Simulation summary

DFT (PBEsol) predicts that CsCl-type SiRu (Pm-3m) (remark: doubtful) has a density of states within about 0.2 eV of the Fermi level of 0.113 states/eV per atom. Experiment gives unstrained SiO2 (P42/mnm) an optical gap of 8.75 eV (single crystal, 290 K, optical absorption threshold). HSE06 hybrid DFT gives orthorhombic tridymite (silicon(IV) oxide) (C2221) (-0.8% uniaxial strain along [100]) a calculated smallest direct gap of 7.358 eV.